Calculated properties

According to r²SCAN, Gd3 N1 Se3 (space group Pnma, No. 62) has a volume per atom of 23.9 Å³ per atom. At the r²SCAN level, Cu1 Mn1 S4 V1 (space group Imma, No. 74) shows a volume per atom of 17.1 Å³ per atom. According to r²SCAN, Ag1 Al4 Y2 Zn3 (space group P$\bar{4}$m2, No. 115) has a volume per atom of 18.6 Å³ per atom. According to r²SCAN+U, CsMnGa$_2$(PO$_4$)$_3$·2H$_2$O (space group C2/c, No. 15) has a volume per atom of 11.8 Å³ per atom. In experiments on it, the volume is 11.82 Å³/atom (296 K, diffraction). At the r²SCAN level, Sr2ZnUS5 (space group Cmc21) shows a volume per atom of 24.2 Å³ per atom. According to r²SCAN, Be1 Se2 Zn1 (space group R3m, No. 160) has a volume per atom of 20.0 Å³ per atom. At the r²SCAN+rVV10 level, Tl2SrNpS4 (space group P2/m) shows a volume per atom of 27.6 Å³ per atom. According to r²SCAN+rVV10, 2H-tantalum(IV) telluride (space group P6$_3$/mmc, No. 194) has a volume per atom of 27.6 Å³ per atom. Experiment gives TaTe2 (C2/m) a volume of 26.32 Å³/atom (diffraction). At the r²SCAN level, V4Rh4Pt5 (space group I4/m) shows a volume per atom of 14.2 Å³ per atom. At the r²SCAN level, La3 Sc1 Sn12 (space group P4/mmm, No. 123) shows a volume per atom of 26.8 Å³ per atom. At the r²SCAN+U level, Mn1 O6 Te1 Ti1 (space group P$\bar{3}$1c, No. 163) shows a volume per atom of 11.7 Å³ per atom. At the r²SCAN level, Li2MgPd4Si (space group R-3m) shows a volume per atom of 13.6 Å³ per atom.